DFT results

r2SCAN gives WMn4Al (space group F-43m) a compression modulus of 162 GPa.
r2SCAN shifted to the HSE06 gap gives Zn3GeTe2F6 (space group C2) a long-wavelength refractive index of 2.10, an electronic part of the relative permittivity (ε$_{el}$) of 4.42, an index of refraction at 589 nm of 2.21, an optical birefringence (λ → ∞) of 0.219, an optical anisotropy Δn (589 nm) of 0.288 and an Abbe value of 13.
r2SCAN predicts that Na6ZnS4 (space group P63mc) has an electronic band gap at the r2SCAN level without SOC of 2.75 eV. Experimentally, it has a band gap of 3.47 eV (diffuse reflectance).
HSE06 predicts that MnRh2S4 (space group Fd-3m) has a calculated smallest direct gap of 1.91 eV.
r2SCAN+rVV10 predicts that K2PtCl3F (space group Amm2) has a formation energy per atom of -1.79 eV/atom.
r2SCAN gives Al$_5$Co$_2$Hf (space group I4/mmm) an elastic stiffness constant C$_{11}$ of 259 GPa, an elastic stiffness constant C$_{12}$ of 67.6 GPa, an elastic stiffness constant C$_{13}$ of 88.2 GPa, an elastic stiffness constant C$_{33}$ of 225 GPa, an elastic stiffness constant C$_{44}$ of 111 GPa and an elastic stiffness constant C$_{66}$ of 124 GPa.
r2SCAN+U predicts that VKF$_4$ (space group Pna2$_1$) has a volume of 15.0 Å3/atom.
r2SCAN predicts that AuPtY$_2$ (space group Amm2) has an ε$_2$ at 3 eV excluding the intraband (Drude) term of 8.8 and an ε$_2$ at 5 eV excluding the intraband (Drude) term of 7.2.
r2SCAN gives Ga$_6$ZnHf (space group P4/mmm) a formation energy per atom of -0.10 eV/atom.
r2SCAN gives CuFeSb$_6$ (space group C2/m) a volume of 24.6 Å3/atom.
r2SCAN+U gives Mn$_2$ZnTl$_3$F$_9$ (space group P$\bar{3}$m1) a formation energy per atom of -2.51 eV/atom.
r2SCAN+U gives NiCu$_2$F$_5$ (space group Cmcm) a g(E$_F$) of 0.32 per eV per atom.
r2SCAN predicts that Pd$_4$Mg$_8$Y (space group I4/mmm) has a volume of 18.9 Å3/atom.
r2SCAN predicts that Cu3Au4Ga (space group Cmmm) has a D(E$_F$) with spin-orbit interaction of 0.30 per eV per atom.
r2SCAN predicts that Ag$_4$Mg$_3$Ca (space group P4/mmm) has a formation energy per atom of -0.19 eV/atom.
r2SCAN predicts that V4C3 (space group Cmmm) has a bare plasma frequency ω$_{pl}$ of 3.90 eV, an RMS Fermi velocity of 3.05 ×10⁵ m/s, a product of resistivity and mean free path of 10.6 ×10⁻¹⁶ Ω m², a minimum plasma energy ħω_p of 3.09 eV, an ω$_p$,max of 4.71 eV and a ρ × λ (best axis) of 7.40 ×10⁻¹⁶ Ω m².
r2SCAN+rVV10 shifted to the HSE06 gap predicts that C$_{10}$H$_{10}$N$_8$Ni (space group P$\bar{1}$) has a threshold energy for direct absorption of 1 per micrometer of 3.60 eV, a calculated E$_{onset}$ − E$_g$ of 0.03 eV, a threshold energy for direct absorption of 10 per micrometer of 4.23 eV, a direct contribution to the absorption coefficient at 589 nm of 0.00 per μm and an ideal solar cell efficiency for a 0.5 μm thick absorber with direct absorption only of 0.5 %.
r2SCAN predicts that AuCoGe$_2$ (space group R$\bar{3}$m) has a reflectance at 450 nm of 54 %, a reflectance at 550 nm of 53 %, a reflectance at 633 nm of 51 % and a reflectance at 650 nm of 52 %.
r2SCAN predicts that Au$_2$Pd (space group R$\bar{3}$m) has an ε$_2$ at 3 eV excluding the intraband (Drude) term of 9.6 and an ε$_2$ at 5 eV excluding the intraband (Drude) term of 4.6.
r2SCAN gives iridium-193 Mössbauer spectra of Ir$_3$YB (space group Pm$\bar{3}$m) a chemical isomer shift of Ir relative to iridium metal of -0.43 mm/s.
r2SCAN gives VTa$_5$ (space group Cmcm) a closest Ta–V contact distance of 2.57 Å and a d$_{NN}$(Ta–Ta) of 2.64 Å.
r2SCAN+rVV10 gives CuNiCa$_2$ (space group R3m) a bare plasma frequency ω$_{pl}$ of 4.39 eV, an RMS Fermi velocity of 5.39 ×10⁵ m/s, a product of resistivity and mean free path of 14.5 ×10⁻¹⁶ Ω m², a minimum plasma energy ħω_p of 4.27 eV, an ω$_p$,max of 4.45 eV and a ρ × λ (best axis) of 13.3 ×10⁻¹⁶ Ω m².
r2SCAN predicts that YNiGa2Al2 (space group Cmcm) has an average Y Bader charge of 1.58 e, an average Ni Bader charge of -3.10 e, an average Ga Bader charge of -0.50 e and an average Al Bader charge of 1.27 e.
HSE06 gives Fe2HfSi (space group Fm-3m) a calculated E$_g$ of 2.02 eV.